{"compound": "D022 NbAl3", "space_group": "I4/mmm", "method": "PBEsol", "volume per atom [Å3/atom]": 15.7}
{"compound": "IrCuCdGa", "space_group": "I-4m2", "method": "r2SCAN", "volume per atom [Å3/atom]": 14.9}
{"compound": "PuPd3C", "space_group": "Pm-3m", "method": "PET-OMat-S (machine-learned potential)", "volume per atom [Å3/atom]": 16.1}
{"compound": "Ga5P3As2", "space_group": "C2", "system": "-3% biaxial strain in the (010) plane", "method": "r2SCAN", "volume per atom [Å3/atom]": 20.4}
{"compound": "Rb2N2F", "space_group": "C2/m", "method": "AM05", "volume per atom [Å3/atom]": 21.3}
{"compound": "BaOsGeO6", "space_group": "P312", "method": "r2SCAN", "volume per atom [Å3/atom]": 14.5}
{"compound": "TaMoSi2C4", "space_group": "P3m1", "method": "SevenNet-0 (machine-learned potential)", "volume per atom [Å3/atom]": 12.0}
{"compound": "LiFeBr2I2", "space_group": "C2", "system": "+0.75% biaxial strain in the (001) plane", "method": "PBEsol", "volume per atom [Å3/atom]": 33.9}
{"compound": "SrCuBr4", "space_group": "I4/mcm", "method": "r2SCAN", "volume per atom [Å3/atom]": 29.8}
{"compound": "TaB", "space_group": "Pnma", "method": "MS-B86bl", "volume per atom [Å3/atom]": 11.2, "experiment": "TaB (Cmcm): volume = 11.21 Å³/atom (diffraction)"}
{"compound": "AgGaTeS", "space_group": "I2_12_12_1", "method": "r2SCAN", "volume per atom [Å3/atom]": 25.7}
{"compound": "NaSrHfNbO6", "space_group": "F-43m", "method": "PBEsol", "volume per atom [Å3/atom]": 13.1}